Calculations on cubic LiNiPd₂ (space group Fm-3m, no. 225) with DFT (r2SCAN) yield a magnetic moment of 0.35 μ_B/atom.

Calculations on rhombohedral KNi₂O₄ (space group R-3m, no. 166) with r²SCAN+rVV10 (remark: the magnetic order is undecided) yield a maximum local moment m_max of 1.60 μB, a magnetization of 0.00 T, a spin polarization ratio at the Fermi energy (absolute value) of 0.0 % and an E(lowest non-FM order) − E(FM) of -4 meV per magnetic atom.

Calculations on tetragonal Na₂GaAlTe₄ (space group I-42m, no. 121) with hybrid DFT (HSE06) yield a calculated direct gap Eg^dir of 1.51 eV.

In the lab, Sc2Te3 (Fddd) shows a volume of 29.41 Å³/atom (298 K, diffraction). Calculations on Sc2Te3 (space group Fddd) with r²SCAN+rVV10 yield an atomic volume of 29.7 Å3/atom.

In the lab, HfO2 (P21/c) shows a volume of 11.53 Å³/atom (diffraction). Calculations on HfO2 (space group Pca21) with r²SCANh yield an atomic volume of 11.1 Å3/atom.

Calculations on orthorhombic CdMnOF₂ (space group I2₁2₁2₁, no. 24) with DFT (r2SCAN) yield an atomic volume of 13.2 Å3/atom.

With DFT (r2SCAN), we obtain for tetragonal AgPd₂F₆ (space group P4₂/mnm, no. 136) a calculated energy band gap of 0.00 eV.

Calculations on monoclinic Hg₃SnF₆ (space group C2/m, no. 12) with hybrid DFT (HSE06) yield a calculated energy band gap of 2.82 eV.

With DFT (r2SCAN), we obtain for tetragonal Sc₂Os (space group I4/mmm, no. 139) an E_f of -0.44 eV per atom.

With DFT (r2SCAN), we obtain for triclinic K₉Rh₂O₉ (space group P1, no. 1) an E_f of -1.27 eV per atom.

Calculations on tetragonal neptunium pentafluoride (space group I4/m, no. 87) with r²SCAN, from the elastic constants yield a longitudinal elastic wave velocity of the polycrystalline aggregate of 2.61 km s⁻¹, a polycrystalline transverse sound velocity of 1.54 km s⁻¹ and a Debye temperature θD calculated from elastic constants of 152 K.

Calculations on orthorhombic LiCoF₄ (space group Pnc2, no. 30) with r²SCAN+U yield a calculated direct gap Eg^dir of 2.73 eV.

With DFT (r2SCAN), we obtain for monoclinic Fe₃NiP₄ (space group Pm, no. 6) an E_f of -0.43 eV per atom.

With DFT (r2SCAN), we obtain for monoclinic CaRe₂O₆ (space group C2/m, no. 12) (NSP calculation) an E_f of -2.10 eV per atom.

Calculations on KTh2Se6 (space group Immm) with r²SCAN+rVV10 yield a ρ of 6.34 g cm⁻³, an energy of cohesion of 5.01 eV per atom and a DOS(EF) of 0.08 per eV per atom.

Calculations on monoclinic SrSO₄·H₂O (space group C2/c, no. 15) with r²SCAN+rVV10 yield a magnetic moment of 0.00 μ_B/atom.

Calculations on Ti3PO2 (space group Cmcm) with DFT (PBE) yield an atomic volume of 11.8 Å3/atom.

Calculations on monoclinic LiBeN (space group P2₁/c, no. 14) with hybrid DFT (HSE06) yield a calculated energy band gap of 3.22 eV.

Calculations on tetragonal BaIClF (space group I4/mmm, no. 139) with DFT (r2SCAN) yield an atomic volume of 34.1 Å3/atom.

Calculations on rhombohedral copper chromium diselenide (space group R3m, no. 160) with r²SCAN+rVV10 yield a ρ of 6.03 g cm⁻³, an energy relative to competing phases of 42 meV atom⁻¹ and an energy of cohesion of 3.90 eV per atom.

With DFT (r2SCAN), we obtain for cubic NaOsF₆ (space group Fm-3m, no. 225) an atomic volume of 17.9 Å3/atom.

With DFT (r2SCAN), we obtain for trigonal Hf₃NiRh₂As₃ (space group P3m1, no. 156) a ρ of 10.60 g cm⁻³, an energy of cohesion of 5.72 eV per atom and a DOS(EF) of 0.35 per eV per atom.

With DFT (r2SCAN), we obtain for monoclinic Sc₂FeSi₂ (space group C2/m, no. 12) a ρ of 4.09 g cm⁻³.

With r²SCAN+U, we obtain for orthorhombic CoPa₂O₆ (space group Immm, no. 71) a maximum local moment m_max of 2.71 μB, a magnetization of 0.00 T and an E(lowest non-FM order) − E(FM) of -2 meV per magnetic atom.

With DFT (r2SCAN), we obtain for hexagonal ordered MnAs₀.₅P₀.₅ (space group P-6m2, no. 187) an E_f of -0.48 eV per atom.

Calculations on orthorhombic palladium tetrafluoride (space group Fdd2, no. 43) with r²SCAN+rVV10 yield a bulk modulus B0 of 47 GPa.

Calculations on orthorhombic K₂AgH₃ (space group Cmce, no. 64) with DFT (r2SCAN) yield a ρ of 2.82 g cm⁻³, an energy relative to competing phases of -15 meV atom⁻¹ and an energy of cohesion of 2.14 eV per atom.

With r²SCAN with independent particles and HSE06's gap, at long wavelengths, we obtain for cubic CaLu₂O₄ (space group Fd-3m, no. 227) (gap: HSE06, wavelength: 589, thickness: 500) an index of refraction n(λ → ∞) at the independent-particle level of 1.86 and a zero-frequency birefringence at the independent-particle level of 0.000.

Calculations on tetragonal MgCuAs (space group P4/nmm, no. 129) with the RPA on formation and cohesion (on PBEsol's orbitals) yield an atomisation energy per atom within the random phase approximation (RPA) of 2.92 eV per atom.

With DFT (r2SCAN), we obtain for tetragonal Ba₃Fe₂F₁₀ (space group I4/mmm, no. 139) a maximum local moment m_max of 3.52 μB, a magnetization of 0.00 T and an E(lowest non-FM order) − E(FM) of 0.0 meV per magnetic atom.

With r²SCAN+U, we obtain for tetragonal Ni₂FeF₆ (space group P4₂/mnm, no. 136) a max. AM spin splitting of 0.02 eV, a mean altermagnetic spin-splitting energy ⟨ΔE⟩ of 0.008 eV and an energy gain of the most stable altermagnetic configuration over the lowest non-altermagnetic one of 4.9 meV per magnetic atom.

As measured, YMnO3 (P63cm) has a volume of 12.37 Å³/atom (180 K, diffraction). Calculations on orthorhombic yttrium manganite (space group Pnma, no. 62) with DFT (r2SCAN) yield an atomic volume of 11.3 Å3/atom.